First-principles data

Calculations on RbK2ScCl6 [R-3] (+1.5% uniaxial strain along [11-20]) with PBEsol yield a volume of 31.5 Å³ per atom.
With HSE06+D3(BJ), we obtain for tetragonal SnO (-1% uniaxial deformation along [110]) a volume of 16.4 Å³ per atom. In experiments on unstrained SnO (P4/nmm), the volume is 17.48 Å³/atom (diffraction).
Calculations on InAl<sub>4</sub>As<sub>2</sub>Sb<sub>3</sub> [Cm, no. 8] (+1% uniaxial deformation along [010]) with HSE06 yield a theoretical band gap of 1.48 eV.
Calculations on SnSiO<sub>4</sub> [I-4, no. 82] with rigid-ion Morse (force field) (remark: doubtful) yield a volume of 22.5 Å³ per atom.
With PBEsol, we obtain for AgSbSe<sub>2</sub> [Pnma, no. 62] (remark: doubtful) a mean electronic relative permittivity of 15.58 and a long-wavelength refractive index (mean over directions) of 3.947.
With WC, we obtain for Sc<sub>2</sub>InN<sub>3</sub> [C2/m, no. 12] (remark: doubtful: it includes the strain energy of another functional's geometry) a formation energy of -1.56 eV per atom.
With r2SCAN+D3(BJ), we obtain for Ba<sub>2</sub>TiOS<sub>3</sub> [Immm, no. 71] (same cell size and shape as Ba<sub>2</sub>HfOS<sub>3</sub>) (remark: doubtful) a mean electronic relative permittivity of 7.000 and a long-wavelength refractive index (mean over directions) of 2.646.
Calculations on La<sub>2</sub>NiGe<sub>3</sub> [Pmm2, no. 25] with HSE06 yield a theoretical band gap of 0.00 eV. As measured, La2NiGe3 (AlB2-derived hexagonal) has a band gap of 0 eV (a metal, no gap).